Bi2MnPdO6 (space group C2/c) by r2SCAN+U -> calculated band gap 0.61 eV
Ge5Te6 (space group C2/m) by DFT (r2SCAN) -> calculated band gap 0.00 eV
NaAgPdSe2 (space group C2/m) by r2SCAN+rVV10 -> calculated band gap 0.75 eV
GeAs4S7 (space group P-3m1) by HSE06+D3 -> calculated band gap 0.82 eV
In2HfS3 (space group P21/m), start: r²SCAN by GW (G₀W₀@r2SCAN) -> calculated band gap 0.71 eV
AuPb3 (space group I-42m) by DFT (r2SCAN) -> calculated band gap 0.00 eV; vs experiment: band gap 0 eV (a metal, no gap)
Sb4SiTe7 (space group P-3m1), start: r²SCAN by GW (G₀W₀@r2SCAN) -> calculated band gap 0.57 eV
Hf3SnO8 (space group P1) by PBE0 -> calculated band gap 6.17 eV
Ca2Ti3O8 (space group C2/m) by r2SCANh -> calculated band gap 4.15 eV
ordered ZnSe0.5S0.5 (space group R3m) by hybrid DFT (HSE06) -> calculated band gap 2.62 eV
zircon-type yttrium arsenate (space group I41/amd) by DFT (r2SCAN) -> calculated band gap 4.77 eV
strontium orthogermanate (space group I4/mmm) by hybrid DFT (HSE06) -> calculated band gap 4.60 eV
BaGa2As2O7 (space group R32) by G0W0 with spin-orbit coupling -> calculated band gap 6.73 eV
BaW2O4(AsO4)2 (space group P21/c) by hybrid DFT (HSE06) -> calculated band gap 5.01 eV
Ti3SnO (space group Pm-3m) by r2SCAN+rVV10 -> calculated band gap 0.00 eV
Ag2CdSnTe3S (space group Cm) by hybrid DFT (HSE06) -> calculated band gap 0.66 eV
lanthanum oxybromide (space group P4/nmm) by r2SCAN+rVV10 -> calculated band gap 4.19 eV; vs experiment: band gap 5.35 eV (powder, diffuse reflectance)
CdZnTeS (space group R3m), start: r²SCAN by GW (G₀W₀@r2SCAN) -> calculated band gap 1.84 eV
CaInN (space group P4/nmm) by hybrid DFT (HSE06) -> calculated band gap 0.00 eV
sodium selenate (space group P21/c) by evGW0 -> calculated band gap 5.04 eV
BaCuGe (space group P-6m2) by DFT (r2SCAN) -> calculated band gap 0.00 eV
Cs2Li3GaO4 (space group Ibam) by hybrid DFT (HSE06) -> calculated band gap 5.51 eV
orthorhombic TmGaO3 by HSEsol (remark: 4f levels left out) -> calculated band gap 6.05 eV
MgBON (space group Pca21) by hybrid DFT (HSE06) -> calculated band gap 6.00 eV
PdTeCl2 (space group P-1) by hybrid DFT (HSE06) -> calculated band gap 1.74 eV
Zn5In2Te8 (space group I-4m2) by hybrid DFT (HSE06) -> calculated band gap 1.49 eV
TlLaO3 (space group P21/m) by G0W0 with spin-orbit coupling -> calculated band gap 2.95 eV
Y3InN2 (space group P63/mmc) by DFT (r2SCAN) -> calculated band gap 0.00 eV
AuScS2 (space group R-3m) by G0W0 with spin-orbit coupling -> calculated band gap 2.43 eV
GaTiF6 (space group P-1) by r2SCAN+U -> calculated band gap 1.96 eV
Tl3AsS3 (space group R3m) by G0W0 with spin-orbit coupling -> calculated band gap 1.76 eV
Ba5Al6O14 (space group Cmc21) by an optimally tuned hybrid with spin-orbit coupling -> calculated band gap 6.66 eV